Calculated properties

Ge4SeS3 (space group Pm) by DFT (PBEsol) → computed electronic band gap 0.89 eV
GeSiO4 (space group P21/c) by rigid-ion Morse (force field) → atomic volume 8.9 Å3/atom
TiNiTe4 (space group P2/m) by hybrid DFT (HSE06) → computed electronic band gap 0.00 eV
wurtzite SiC, +1.6% biaxial strain in the (10-10) plane by PBE+D3 → atomic volume 10.7 Å3/atom; vs experiment: unstrained SiC (P63mc): volume = 10.34 Å³/atom (diffraction)
WNbO4 (space group Cmmm), -1.5% uniaxial strain along [010] by SCAN → electronic density of states near the Fermi level (within about 0.2 eV) 0.466 states/eV per atom
L10-ordered MnGa, at 6 GPa by DFT (PBE) → magnetic moment 1.21 μB per atom
ordered BaZr0.5Ti0.5O3 (space group P4/mmm), -2.4% biaxial strain in the (001) plane by DFT (PBE) → effective mass of electrons 0.55 m_0
Ga2SeS (space group P3m1) by hybrid DFT (HSE06) → computed direct band gap 2.044 eV
ordered Hf0.5Ti0.5SiO4 (space group I-4m2), on the lattice of HfZrSi2O8 by DFT (PBE) (remark: without LO-TO splitting) → highest Γ-point phonon frequency 955 cm^-1
Cu3TaAs2I2 (space group Cmm2), -1.5% biaxial strain in the (010) plane by DFT (r2SCAN) → effective mass of electrons 0.87 m_0
PbGeS2Se2, free-standing 2D crystal by DFT (PBE) → a 3.607 Å, unit-cell parameter b 6.637 Å, mean distance to the closest neighbouring atom 2.557 Å, vertical height h between the lowest and highest atoms 3.354 Å, shortest Se nearest-neighbour distance 2.577 Å, maximum first-shell bond length around selenium 2.814 Å
TiMoGe2Si2 (space group C2), +2.4% biaxial strain in the (100) plane, other dimensions held by r2SCAN+rVV10 → electronic density of states near the Fermi level (within about 0.2 eV) 0.405 states/eV per atom